DFT results

At the r2SCAN+D3(BJ) level, ZrPtAs2Cl2 (P2/m) (3 GPa) shows a volume of 20.7 Å³/atom.

At the GGA-PBE level, YSi3 (Pm-3m) (10 GPa) shows a volume of 16.1 Å³/atom.

According to GGA-PBEsol, Hf2WMo2C5 (R-3m) (-1% biaxial strain parallel to (0001)) has a volume of 10.8 Å³/atom.

According to GGA-PBEsol, c-zirconia (7.5 GPa) has a volume of 10.5 Å³/atom. Measurements on ZrO2 (Fm-3m) at ambient pressure find a volume of 10.99 Å³/atom (diffraction).

According to PET-OMat-S (machine-learned potential), α-chromium has a volume of 11.6 Å³/atom. As measured, Cr (Im-3m) has a volume of 11.99 Å³/atom (diffraction).

According to SevenNet-l3i5 (machine-learned potential), Zr2GeSiO8 (P3) has a volume of 24.8 Å³/atom.

According to PET-OMAD-S (machine-learned potential), In2GaAlSbAs3 (Pmm2) has a volume of 26.8 Å³/atom.

At the GGA-PBEsol level, PtSTe (Cm) (-1.5% uniaxial strain along [010]) shows a volume of 21.6 Å³/atom.

According to GGA-PBEsol, SnPbGa2P2As2 (Cm) has a volume of 21.4 Å³/atom.

At the GGA-PBEsol level, alpha-lithium gallate (-1.5% strain applied along the [0001] axis) shows a volume of 8.8 Å³/atom. In the lab, unstrained LiGaO2 (Pna21) shows a volume of 10.75 Å³/atom (diffraction).

According to EAM (force field), NiCo2AgAl2 (P-4m2) (remark: doubtful: it relaxed to a cell whose proportions differ from the given one's by over 8%) has a volume of 16.5 Å³/atom.

At the r²SCAN level, iron platinum (Pm-3m) (remark: not the ground state) shows a volume of 14.2 Å³/atom. When FePt (P4/mmm) is measured, the volume is 13.80 Å³/atom (diffraction).

According to LAK, TaNbZr2Si4 (Pmmm) (2.5 GPa) has a volume of 16.9 Å³/atom.

According to DFT-LDA, ordered TiSi0.5Ge0.5 (Pmmm) (+1% biaxial strain parallel to (001)) has a volume of 14.6 Å³/atom.

At the PET-OMat-S (machine-learned potential) level, TiRuO4 (Cmmm) (+3% biaxial strain parallel to (100)) shows a volume of 11.4 Å³/atom.

At the PET-OMat-S (machine-learned potential) level, TaSbO5 (Pmc21) shows a volume of 14.1 Å³/atom.